DFT results

- B2 AlIr (Pm-3m, cubic): PBEsol mass density 13.60 g/cm^3, average nearest-neighbor distance ⟨d_NN⟩ 2.590 Å, a 2.991 Å, average nearest-neighbor distance at the 8-coordinate Ir site 2.590 Å; vs experiment: density 13.709 g/cm³ (X-ray), a = 2.987 Å
- Al2Ga2AsP3 (Fmm2, orthorhombic), uniaxial strain ε = -1% along [010]: GFN1-xTB (tight binding) volume per atom 21.9 A^3/atom
- Ir4CdAlB4 (C2/m): PET-MAD-S 1.6 (machine-learned potential) G_Hill 74.70 GPa, polycrystalline Young's modulus (Hill) 198.2 GPa
- BaPbZr2O6 (Pmm2), +3% biaxial strain in the (001) plane, other dimensions held: vdW-DF (remark: doubtful) direction-averaged hole mass m_h (harmonic mean) 1.732 mₑ
- bayerite H3AlO3 (P21/c), -1% biaxial strain in the (100) plane: PBE+D3 electron band mass 0.43 mₑ
- Al5Cu4Ni3 (Cmm2, orthorhombic): PBEsol electronic DOS in a window of about ±0.4 eV centered on the Fermi energy 0.456 states/eV per atom
- TlCsF3 (Fm-3m, cubic): MACE-MPA-0 (machine-learned potential) volume per atom 23.6 A^3/atom
- MoVHfC2 (R3m, rhombohedral), using the TiVMoC2 cell parameters: PBE out-of-plane (c-axis) ρλ product 15.68 10⁻¹⁶ Ω m²
- HfGeTe4 (Cmc2_1, orthorhombic), -0.75% (010) biaxial strain: PBE+D3(BJ) a 3.931 Å, cell length b 15.71 Å, unit-cell parameter c 10.79 Å, mass density 7.589 g/cm^3, average nearest-neighbor distance ⟨d_NN⟩ 2.735 Å, d_min(Hf–first shell) 2.793 Å; vs experiment: HfGeTe4 (Cmc21): a = 3.979, b = 15.953, c = 10.973 Å (290 K, diffraction, on the paper's own axes); unstrained HfGeTe4 (orthorhombic, Cmc21): density 7.35 g/cm³ (113 K, X-ray density)
- Hf2Ti3N5 (I4/mmm): PBEsol volume per atom 10.3 A^3/atom
- PbHgS2 (R-3m): r2SCAN+rVV10+SOC (remark: doubtful: it includes the strain energy of another functional's geometry) enthalpy of formation -0.37 eV per atom
- Sn5C3Ge2 (R3m, rhombohedral): PET-OMAD-S (machine-learned potential) volume per atom 20.3 A^3/atom
- L12 PtNi3 (Pm-3m, cubic), +1.5% (001) biaxial strain: PET-OMat-S (machine-learned potential) elastic strain energy 4.079 meV per atom, average of the two in-plane principal stresses (tension taken as positive) 3.479 GPa
- Ta2WRu (P4/mmm), +3% uniaxial strain along [110]: r2SCAN volume per atom 16.4 A^3/atom
- ZnCdCl4, two-dimensional structure: PBEsol computed energy gap 3.94 eV
- NiPtCo2Si4 (Pm, monoclinic), -1.5% (001) biaxial strain: PET-OMat-S (machine-learned potential) volume per atom 12.6 A^3/atom
- Pb2TeSeO6 (Pm, monoclinic), using the Ba2TeSeO6 cell parameters: PBE0@PBE computed lowest direct bandgap 4.338 eV
- V2ZnO4 (I4_1/amd, tetragonal), uniaxial strain ε = +2.4% along [110]: PBE a 5.955 Å, unit-cell parameter c 8.470 Å, mass density 5.117 g/cm^3, average nearest-neighbor distance ⟨d_NN⟩ 1.985 Å, d_min(V–first shell) 2.012 Å, distance from V to its farthest first-shell neighbor 2.041 Å; vs experiment: unstrained V2ZnO4 (Fd-3m): density 5100 kg/m³, or 5.1 g/cm³; unstrained V2ZnO4 (I41/amd): a = 5.953, c = 8.374 Å (1.8 K, neutron powder diffraction)
- MoTiN2 (P-3m1, trigonal), +1.5% (0001) biaxial strain: PET-OMat-S (machine-learned potential) volume per atom 10.1 A^3/atom
- tetragonal CaTiO3 (I4/mcm), -3% uniaxial strain along [110], other dimensions held: PBE (remark: doubtful) electron band mass 0.78 mₑ
- Ti2PbSrO6 (Pmm2, orthorhombic), +1.5% shear, axes [001] and [100]: PBEsol (remark: without LO-TO splitting) top zone-centre optical mode 717 cm⁻¹
- BaCaSn2O6 (P4/mmm): r2SCAN computed lowest direct bandgap 2.110 eV
- orthorhombic NiSi (Pnma, orthorhombic), -1% (010) biaxial strain: LDA volume per atom 11.4 A^3/atom; vs experiment: unstrained NiSi (Pnma): volume 12.09 Å³/atom (diffraction)
- HfWSiPd (Pmmm, orthorhombic), using the HfWSiGe cell parameters: PBE softest optical mode frequency at q = 0 (negative if unstable) 62.11 cm⁻¹
- NbAs2 (Pa-3, cubic): BLYP electronic DOS in a window of about ±0.4 eV centered on the Fermi energy 1.300 states/eV per atom, energy per atom referenced to the C2/m structure 515.7 meV per atom
- HfSSe, two-dimensional structure, in-plane strain: -0.5%, biaxial: PBEsol (remark: without LO-TO splitting) top zone-centre optical mode 313 cm⁻¹
- BiSbS3 (R3m, rhombohedral): r2SCAN+D3(BJ) computed energy gap 0.78 eV
- TiZrBa2O6 (P4mm, tetragonal): PBE volume per atom 14.2 A^3/atom
- PbCsI3 (Pm-3m, cubic), at 2 GPa: PBE bulk modulus B 24 GPa; vs experiment: PbCsI3 (orthorhombic Pnma) at ambient pressure: bulk modulus 27.7 GPa (298 K, synchrotron XRD)
- Sn2CO2, two-dimensional structure, in-plane strain: +1.5%, biaxial: WC VBM depth below vacuum 7.14 eV
- Sn3Cu7Ag2 (P3m1, trigonal): MACE-MPA-0 (machine-learned potential) volume per atom 15.7 A^3/atom
- L12 Pt3Ni (Pm-3m, cubic): PBE electronic DOS in a window of about ±0.4 eV centered on the Fermi energy 1.471 states/eV per atom, max. atomic spin moment m_s 0.837 Bohr magnetons